Compound  Space group  Theory  Volume per atom [Å^3/atom]  measured
Ba2TiO4  P21/c  optB88-vdW  17.8  volume 17.61 Å³/atom (diffraction)
rock-salt lanthanum monophosphide  -  optB86b-vdW  27.2  volume 27.18 Å³/atom (diffraction)